Computed values

compound	symmetry	case	method	remark	result	measured
Ti2AlC MAX phase	P63/mmc	Si substituting for Al, 1 in 8	DFT-PBE	-	substitution energy -0.4 eV	-
BaZn2As2	-	(101) slab, ~8 Å thick, indexed on the ordered crystal's axes	r²SCAN+D4	-	electron affinity 3.7 eV	-
NbP	I41md	-	DFT-PBEsol	-	lattice constant a 3.322 Å; lattice constant c 11.27 Å; density 6.612 g/cm³; mean distance to the nearest neighbour 2.518 Å; mean distance from Nb to its 6 nearest neighbours 2.523 Å	a = 3.334, c = 11.378 Å (β, NbAs type), density = 6.48 g/cm³ (β)
vacancy-ordered double perovskite Rb2TiCl6	Fm-3m	(111) surface, 17.7 Å film	DFT-PBE	-	computed band gap 2.2 eV	-
SrCaZn4P4	C2/m	(0 1 0) surface plane, t_film = 4.0 Å	PW91	-	ionization potential 4.1 eV	-
SnSi7	Pm	neutral Si antisite on the Sn site, -1% biaxial strain in the (001) plane ({10-10} of the parent hexagonal lattice), 32-atom supercell, Sn-rich conditions	DFT (LDA)	doubtful: it includes the strain energy of another functional's geometry	formation energy -0.7 eV	-
CdHgSSe	P3m1	-	DFT-PBEsol	-	lattice constant a 4.238 Å; lattice constant c 6.914 Å; density 6.548 g/cm³; mean distance to the nearest neighbour 2.563 Å; mean distance from Se to its 4 nearest neighbours 2.630 Å	-
alpha-germanium(II) sulfide	-	2D sheet, layer count 2	rev-vdW-DF2	-	computed band gap 1.4 eV	GeS (Pnma): band gap = 1.6 eV (nanostructure, 60 layers, absorption edge)